[r²SCAN] LaCoO3 (R-3c) (remark: doubtful: it includes the strain energy of another functional's geometry): formation energy = -2.55 eV/atom [experiment: formation enthalpy = -1232 kJ/mol (powder, 298.15 K, acid solution calorimetry)]
[rSCAN] Li2Fe2PAs (P4mm) (remark: doubtful: it includes the strain energy of another functional's geometry): formation energy = -0.46 eV/atom
[PBE+D3(BJ)] PbCdTe2 (R3m), nanosheet, 1 layer: formation energy = -0.04 eV/atom
[GGA-PBEsol] disodium carbonate (C2/m): formation energy = -1.79 eV/atom [experiment: formation enthalpy = -1130.7 kJ/mol (298.15 K)]
[GGA-PBE] Pt4NiSi5 (P3m1): formation energy = -0.46 eV/atom
[LDA] MnIrSi (Pnma): formation energy = -0.40 eV/atom
[r2SCAN+D4] InGaS2 (P63mc), sheet, 1 layer: formation energy = -0.72 eV/atom
[GGA-PBE] Cu3NiAl4 (Im-3m): formation energy = -0.30 eV/atom
[AM05] CuSn4 (Ccce) (remark: doubtful: it includes the strain energy of another functional's geometry): formation energy = 0.04 eV/atom
[GGA-PBE] niccolite (nickel monoarsenide): formation energy = -0.26 eV/atom [experiment: formation enthalpy = -72 kJ/mol (hexagonal, 298 K)]
[SevenNet-l3i5 (machine-learned potential)] PtPdSi (C2/m) (remark: doubtful): formation energy = -0.73 eV/atom
[GGA-PBE] stannic selenide (Fd-3m): formation energy = -0.34 eV/atom [experiment: SnSe2 (P-3m1): formation enthalpy = -120 kJ/mol (298 K, thermochemical tables)]
[SevenNet-l3i5 (machine-learned potential)] ScGaO3 (R32): formation energy = -2.63 eV/atom
[GGA-PBE] Ge3N4 (P31c) (remark: doubtful: it includes the strain energy of another functional's geometry): formation energy = 0.00 eV/atom [experiment: Ge3N4 (phase not stated): formation enthalpy = -65.3 kJ/mol (298 K)]
[GGA-PBE] CdMgTe2 (P3m1): formation energy = -0.66 eV/atom
[PET-MAD-S 1.6 (machine-learned potential)] MnP-type WP (Pnma): formation energy = -0.39 eV/atom
[GGA-PBE] WMoTe4 (Pmn2_1) (remark: doubtful: it includes the strain energy of another functional's geometry): formation energy = -0.16 eV/atom
[BLYP] Cd4SnSiO8 (F-43m): formation energy = -1.48 eV/atom
[GGA-PBEsol] Pt2GeSi (Pm): formation energy = -0.62 eV/atom
[PET-OMat-S+D3(BJ) (machine-learned potential)] BiSbTe3 (P2_1/m), nanosheet, 1 layer: formation energy = -0.10 eV/atom
[rev-vdW-DF2] 1T-TiSSe (P3m1): formation energy = -1.32 eV/atom
[GGA-PBEsol] strontium zirconium trioxide (Imma): formation energy = -3.40 eV/atom [experiment: SrZrO3 (Pnma): formation enthalpy = -3.6634 eV/atom (298 K)]
[SevenNet-0 (machine-learned potential)] CoNiGeSi (Pmm2) (remark: doubtful: it relaxed to a cell whose proportions differ from the given one's by over 8%): formation energy = -0.33 eV/atom
[AM05] Sn2Si3Ge3C2 (P3m1) (remark: doubtful: it includes the strain energy of another functional's geometry): formation energy = 0.45 eV/atom